Computed values

[DFT-r2SCAN] zinc sulphide [P3m1], -1% biaxial strain in the (10-10) plane: electron effective mass m* = 0.20 mₑ; vs expt.: unstrained ZnS (F-43m): electron mass 0.2 m_e (infrared cyclotron resonance in pulsed fields)
[SCAN] Al6Si5 [R-3c]: electron effective mass m* = 0.24 mₑ
[MS0] AlIn2B2N5 [R3m]: electron effective mass m* = 0.23 mₑ
[DFT (LDA)] C7H10O5 [P2_1]: electron effective mass m* = 3.71 mₑ
[r2SCAN-L] SrAsH [R3m], -0.75% biaxial strain in the (0001) plane: electron effective mass m* = 0.39 mₑ
[DFT-PBEsol] ZnNiC4N4 [P4_2/mcm], at 3 GPa: electron effective mass m* = 1.68 mₑ
[DFT-PBEsol] LiNbO3-type magnesium titanate, +1% biaxial strain in the (0001) plane (remark: doubtful): electron effective mass m* = 1.86 mₑ
[DFT-r2SCAN] WZnCd2O6 [P2_1/c], +3% shear strain between [001] and [010] (remark: doubtful): electron effective mass m* = 0.78 mₑ
[DFT-r2SCAN] gallium monoxide [P4_12_12]: electron effective mass m* = 0.79 mₑ
[DFT-PBEsol] BaRbP [F-43m]: electron effective mass m* = 0.25 mₑ
[DFT-HSE06] LiCsTeSe [P3m1]: electron effective mass m* = 0.38 mₑ
[SCAN+rVV10] GaBiSeO6 [P312], on the lattice of BiGaTeO6 (remark: doubtful): electron effective mass m* = 0.77 mₑ
[DFT-HSE06] TiInCu2NaSe4 [P-42m]: electron effective mass m* = 0.72 mₑ
[DFT-r2SCAN] 1T-hafnium disulfide: electron effective mass m* = 0.61 mₑ
[r2SCAN+rVV10] AlNa2H5 [P4/mmm], +3.6% biaxial strain in the (110) plane, other dimensions held: electron effective mass m* = 0.45 mₑ
[DFT-PBEsol] Cu2MoO4 [Fd-3m]: electron effective mass m* = 1.11 mₑ
[DFT-r2SCAN] C6H6S6 [P2_1/c], at 3 GPa: electron effective mass m* = 1.35 mₑ
[EV93] Zn4Cd2S3Se3 [P3m1]: electron effective mass m* = 0.18 mₑ
[DFT-PBEsol] Ge6SnSi3C6 [Pm], +2% biaxial strain in the (001) plane (remark: doubtful: the gap is so narrow that the bands may be inverted): electron effective mass m* = 0.43 mₑ
[MS2] cubic lead hafnate: electron effective mass m* = 0.26 mₑ
[DFT-PBEsol] Al2InAs2Sb [Cm]: electron effective mass m* = 0.06 mₑ
[rVV10] C14H4Se12 [P2_1], on the lattice of C14H4S12: electron effective mass m* = 2.03 mₑ
[r2SCAN+D3(BJ)] SiP2O6F2 [P-3], +0.75% biaxial strain in the (0001) plane: electron effective mass m* = 0.54 mₑ
[DFT-HSE06] Rb2CaMgSb2 [P-4m2], +0.5% uniaxial strain along [001]: electron effective mass m* = 0.17 mₑ